chalcopyrite LiGaTe2 (I-42d): calculated and measured properties

Band gap
- calculated, DFT-PBE: 1.61 eV
- calculated, G0W0 from PBE, on the r2SCAN+rVV10 structure: 2.74 eV
- calculated, DFT (LDA): 1.64 eV
- calculated, DFT-PBEsol: 1.68 eV
- calculated, PBE0: 3.18 eV
- calculated, optB88-vdW: 1.53 eV
- calculated, DFT-r2SCAN: 2.07 eV
- calculated, LC-ωPBE, on the r2SCAN+rVV10 structure: 6.82 eV
- calculated, GW (G0W0 from HSE06): 3.11 eV
- calculated, r2SCAN+D3: 2.05 eV
- calculated, r2SCAN, corrected for spin-orbit coupling: 1.83 eV
- calculated, GW (G0W0 from PBE): 2.60 eV
- calculated, mBJ: 2.38 eV
- calculated, PBEsol+D3: 1.79 eV
- expt.: 2.41 eV
- expt.: 2.31 eV (chalcopyrite)

Lattice constant c
- calculated, PBE0: 11.83 Å
- calculated, HSE06+D3: 11.67 Å
- calculated, optB86b-vdW: 11.88 Å
- calculated, vdW-DF2: 12.41 Å
- calculated, r2SCAN+rVV10: 11.75 Å
- calculated, DFT (LDA): 11.65 Å
- calculated, revPBE: 12.09 Å
- calculated, DFT-PBE: 11.99 Å
- calculated, DFT-PBEsol: 11.77 Å
- calculated, optB88-vdW: 11.97 Å
- calculated, vdW-DF-cx: 11.8 Å
- calculated, DFT-HSE06: 11.82 Å
- calculated, vdW-DF3-opt2: 11.88 Å
- calculated, DFT-r2SCAN: 11.85 Å
- expt.: 11.701 Å (chalcopyrite, 300 K, powder XRD)

Thermal expansion at 300 K
- calculated, fully quasi-harmonic phonons in HSE06 (with r2SCAN's k-mesh correction): 12.9 10⁻⁶/K
- calculated, PET-OMAD-S (machine-learned potential): 16.65 10⁻⁶/K
- calculated, first-order quasi-harmonic phonons in HSE06 (with r2SCAN's k-mesh correction): 12.2 10⁻⁶/K
- calculated, DFT-PBEsol: 9.264 10⁻⁶/K
- expt.: 9.8 10⁻⁶/K (chalcopyrite, 303 to 563 K, variable-temperature powder XRD)